Simulation summary

tetragonal HgZnSnTe4 [P-421m]
functional: r2SCAN+rVV10
incompressibility: 30 GPa

orthorhombic Re9Ir [Amm2]
functional: r2SCAN
incompressibility: 393 GPa

CoNi2Pt [P4/mmm]
functional: r2SCAN
incompressibility: 215 GPa

tetragonal Ti4VSiB2 [I4/mcm]
functional: r2SCAN
incompressibility: 169 GPa

TaOBr3 [P42/m]
functional: r2SCAN
incompressibility: 14 GPa

Mg3H4O [Cmcm]
functional: r2SCAN+rVV10
incompressibility: 66 GPa

monoclinic CuMnO2 [C2/m]
functional: r2SCAN+U
incompressibility: 129 GPa
experimental value: bulk modulus = 116 GPa (monoclinic distorted delafossite, powder, synchrotron XRD in diamond anvil cell)

LiIn4P3Te2 [I-4m2]
functional: r2SCAN+rVV10
incompressibility: 48 GPa

layered perovskite BaLa4Ti4O15
functional: r2SCAN
incompressibility: 167 GPa

cubic Sr4SiAs4 [P-43n]
functional: r2SCAN+rVV10
incompressibility: 49 GPa

monoclinic Rb4FeCrO8 [Cm]
functional: r2SCAN+U
incompressibility: 29 GPa

cubic Y2O3 [Ia-3]
functional: r2SCAN
incompressibility: 149 GPa
experimental value: bulk modulus = 147 GPa (C-type cubic bixbyite, powder, high-pressure XRD)

Pd3B2 [R-3c]
functional: r2SCAN
incompressibility: 170 GPa

TiTaC2 [P42/mmc]
functional: r2SCAN
incompressibility: 304 GPa

cubic CaMg [Pm-3m]
functional: PBEsol
incompressibility: 27 GPa

cubic Ti3GaC4 [Pm-3m]
functional: r2SCAN
incompressibility: 238 GPa

trigonal Zn2InPSe2 [P3m1]
functional: r2SCAN+rVV10
incompressibility: 67 GPa

triclinic Tl2PdAs4Se6S2 [P-1]
functional: r2SCAN+rVV10
incompressibility: 24 GPa

monoclinic Zn2PdPt2O8 [C2/m]
functional: r2SCAN
incompressibility: 137 GPa

hexagonal NaY2SeS2 [P63/mmc]
functional: r2SCAN
incompressibility: 55 GPa

triclinic TiV2O7 [P1]
functional: r2SCAN+U
incompressibility: 144 GPa

hexagonal BaCuGe [P63/mmc]
functional: PBEsol
incompressibility: 52 GPa

RbBa2AlTe4 [Pnma]
functional: r2SCAN+rVV10
incompressibility: 26 GPa

cubic LuBi3O6 [Ia-3]
functional: r2SCAN
incompressibility: 124 GPa